Calculated properties

When Ga2Al2P3Sb (space group C2) (at 1.5 GPa) is calculated with PET-OMat-S (machine-learned potential) (remark: without LO-TO splitting), the maximum zone-center phonon frequency (no LO-TO splitting) is 432 cm-1.
When MgTaCu2 (space group Pmmm) is calculated with GGA-PBEsol, the lowest zone-centre optic mode frequency (negative when imaginary) is 138.4 cm-1, the electron-phonon coupling strength λ is 0.539 and the mean free path of electrons at 300 K is 6.640 nm.
We ran GGA-PBEsol on Al2Cu3Ge (space group R-3m) and found that its lowest zone-centre optic mode frequency (negative when imaginary) is -55.31 cm-1.
We ran GGA-PBEsol on AlGaHf (space group P6̄m2, No. 187) and found that its volume per atom is 16.9 Å³ per atom.
We ran HSE06 on BiCaSe₃ (space group C2/m, No. 12) and found that its lowest zone-centre optic mode frequency (negative when imaginary) is -29.11 cm-1.
We ran GGA-PBEsol on MgTlAlSeTe3 (space group P1) and found that its bulk modulus is 27 GPa.
When Rb2SiH6 (space group Fm-3m) is calculated with r²SCAN, the volume per atom is 14.8 Å³ per atom.
When MnCoScGe₂ (space group F222, No. 22) is calculated with r²SCAN, the volume per atom is 15.4 Å³ per atom.
We ran HSE06 on Sn₃Zn₂O₈ (space group C2/m, No. 12) and found that its computed electronic band gap is 3.28 eV.
We ran HSE06 on Pb₂La₂S₃OCl₂ (space group Pm, No. 6) and found that its volume per atom is 31.0 Å³ per atom.
When Na2GeMoN4 (space group I-4) is calculated with GGA-PBEsol, the lowest zone-centre optic mode frequency (negative when imaginary) is 127.4 cm-1.
As measured, unstrained TiO2 (P42/mnm) has a volume of 10.41 Å³/atom (diffraction). We ran GGA-PBEsol on titania-II (+1.2% [010] uniaxial strain) and found that its volume per atom is 10.2 Å³ per atom.
When SnZr₂Mg (space group I4/mmm, No. 139) is calculated with GGA-PBEsol, the heat of formation is -0.37 eV atom⁻¹.
When Al₃Ga₂InSb₆ (space group Pmm2, No. 25) is calculated with DD-PBE0, the computed minimum direct energy gap is 0.834 eV.
We ran G0W0+BSE on LaYO₃ (lanthanum yttrium oxide) (space group Imma, No. 74) and found that its BSE refractive index at 589 nm is 2.083.
When Hf₆TeSe₃ (space group Amm2, No. 38) is calculated with HSE06+D3(BJ), the volume per atom is 20.7 Å³ per atom.